CsNaPd4Si4 (Amm2), (100) surface
functional: r²SCAN
surface energy σ: 0.3 J/m2

CoSi2 on Si, type B, 1/3 As in plane 2, doped to 3 × 10²⁰ cm⁻³
functional: our DFT code (r2SCAN)
n-type Schottky barrier height: 0.221 eV
Fermi-level penetration into the slab's own bands: 0.00 eV
decimal logarithm of the specific contact resistivity ρc on the p-doped semiconductor: -8.46 Ω cm²

HfZr₂ (C2/m)
functional: r²SCAN
net spin moment: 0.0 μB per atom

Ga₄SbAs₃ (P222₁)
functional: r2SCAN+rVV10
mass per unit volume: 5.43 g/cm³
energy above the convex hull of competing phases: 22 meV/atom
cohesive energy per atom: 3.37 eV/atom

LiYTiO₄ (Pnma)
functional: r²SCAN
enthalpy of formation: -3.3 eV/atom

TmNiBC (P4/nmm)
functional: r²SCAN
volume per atom: 12 Å³ per atom

Li₂SnPoO₆ (Pnn2)
functional: HSE
theoretical min. direct gap: 2.74 eV

NpO₃ (I4/mcm)
functional: r²SCAN
volume per atom: 17 Å³ per atom

Cs₂NiCuAs₂ (Pmc2₁), (001) surface plane
functional: r²SCAN
surface energy σ: 0.3 J/m2

Pt₅Ga (P6₃/mcm)
functional: r²SCAN
net spin moment: 0.0 μB per atom

MoTe₂:Sb (N_Sb = 10^15.8 cm⁻³, T_growth = 800 °C, anion share = 0.4)
functional: VASP (PBEsol)
remark: in holes, at the solubility limit
doping limit in cm⁻³ (log10): 18.73

MgMnAu5Zn3 (R3m), (11-20) surface
functional: RPBE
energy of hydrogen adsorption with the revised Perdew–Burke–Ernzerhof (RPBE) functional: 0.19 eV
E_ads of CO (RPBE): -0.56 eV
RPBE adsorption energy of H relative to that of CO: 0.74 eV

Ca₂Si (Fm3̄m)
functional: r2SCAN+rVV10
volume per atom: 30 Å³ per atom

KAs4O6I (P6/mmm)
functional: G0W0@r2SCAN
offset of the lowest direct bandgap above the fundamental bandgap in one-shot GW before excitonic corrections: 0.52 eV

AcPdBi₂ (P4/nmm)
functional: r²SCAN
enthalpy of formation: -0.8 eV/atom

Na₃SiS₃F (R3m)
functional: r²SCAN
enthalpy of formation: -1.6 eV/atom

SiC: 4H-SiC with 3 Cl and 1 Si added, in charge state +2, structure 9741c1
functional: our DFT code (PBEsol)
E − E_initial: -4.92 eV

La₄NiN (Cmc2₁), (010) surface plane
functional: r²SCAN
work function Φ: 2.6 eV

KBi₂CuS₄ (R3m)
functional: r²SCAN
volume per atom: 24 Å³ per atom
experiment: KBi2CuS4 (Cmc21): volume = 24.71 Å³/atom (diffraction)

ZnGaON (Pmc2₁), (010) surface plane
functional: band alignment in G0W0 (on r2SCAN's bands)
E_vac − E_VBM (G0W0, lowest-energy surface): 5.95 eV
electron affinity χ at the G_0W_0 level: 3.83 eV

Sn₁₇BSe₃₅F (Cm)
functional: r2SCAN+rVV10
volume per atom: 26 Å³ per atom

TaVO₅ (Pnma), Vac_O⁰, O-rich growth conditions
functional: r²SCAN
E_f: 4.5 eV

675 °C-annealed MoS₂ with a WS₂ content of 30% and niobium doping of 10^20.7 cm⁻³ (growth conditions: 800 °C, anion share 1, 10^−4 bar hydrogen)
functional: our DFT code (r2SCAN)
remark: hydrogen from H2 or its compound with the anion, whichever gives it the lower chemical potential
log₁₀ of the free-hole density nh in cm⁻³: 20.70
acceptor level EA: 0.102 eV
dopant supersaturation: 0.144 eV

GaAs:Zn (N_Zn = 10^19 cm⁻³, T_growth = 900 °C, anion share = 0.66)
functional: our DFT code (r2SCAN)
log₁₀ of the free-hole density nh in cm⁻³: 19.00
dopant supersaturation: -0.935 eV